First-principles data

We ran r²SCAN on Mg₂BeN₂ (R-3m, No. 166) and found that its volume is 12.4 Å³ per atom.
We ran r²SCAN on SrLa₄Pb₂GeBi (C2/m, No. 12) and found that its volume is 33.8 Å³ per atom.
We ran HSE06 on CaPb₂SnTe₄ (R-3m, No. 166) and found that its volume is 33.6 Å³ per atom.
When LiRu₇Rh₄ (P-6m2, No. 187) is calculated with r²SCAN, the volume is 13.6 Å³ per atom.
When KNaLi2Mg2Si2S8 (P-4) is calculated with r²SCAN+rVV10, the volume is 21.1 Å³ per atom.
When Al₂SeS₂ (P3m1, No. 156) is calculated with r²SCAN+rVV10, the volume is 20.7 Å³ per atom.
We ran r²SCAN on HfTaO3N (Amm2) and found that its volume is 12.2 Å³ per atom.
When BaAgCuSiTe₄ (P3₁, No. 144) is calculated with r²SCAN, the volume is 31.9 Å³ per atom.
When ScBr₂Cl (C2/m, No. 12) is calculated with r²SCAN+D4, the volume is 28.9 Å³ per atom.
When Zn₂I₅Cl (C2/c, No. 15) is calculated with r²SCANh, the volume is 40.4 Å³ per atom.
We ran r²SCAN on Zn(OH)₂·H₂O (P1, No. 1) and found that its volume is 9.6 Å³ per atom.
We ran r²SCAN+rVV10 on Li₃LaI₆ (C2/m, No. 12) and found that its volume is 34.8 Å³ per atom.
When polonium trioxide (R-3c, No. 167) is calculated with r²SCAN, the volume is 13.6 Å³ per atom.
When TlIn₈Pb₂ (I4/mmm, No. 139) is calculated with r²SCAN, the volume is 27.6 Å³ per atom.
We ran r²SCAN on Ti₃Nb₄WC₈ (R-3m, No. 166) and found that its volume is 10.7 Å³ per atom.
In the lab, Ta2O5 (Pmmm) shows a volume of 12.73 Å³/atom (diffraction). When tantalum pentoxide (C2/c, No. 15) is calculated with HSE06, the volume is 13.8 Å³ per atom.